Simulation summary

At the vdW-DF2 level, CsRbSnI6 (space group P4/nmm) shows an atomic volume of 48.0 Å3/atom.
According to HSE06, Ta2Nb3Pd (space group Cmmm) has an atomic volume of 17.4 Å3/atom.
According to PBEsol, simple cubic Si has an atomic volume of 16.0 Å3/atom. Experiment gives Si (Fd-3m) a volume of 20.02 Å³/atom (diffraction).
According to r2SCAN, Mn2CoPt2Ni (space group P4mm) (remark: not the ground state) has an atomic volume of 13.6 Å3/atom.
At the r2SCAN+rVV10 level, PoBiBr (space group P3m1) (uniaxially strained by +2% along [11-20]) shows an atomic volume of 36.0 Å3/atom.
At the r2SCAN level, Ga2Al2PSb3 (space group P1) (P1 chemical order, 50% hetero-pairs) shows an atomic volume of 26.7 Å3/atom.
According to r2SCAN+D3(BJ), TaMo3S7Te (space group P3m1) has an atomic volume of 19.0 Å3/atom.
According to MACE-MPA-0 (machine-learned potential), PtPd5 (space group C2/m) has an atomic volume of 15.5 Å3/atom.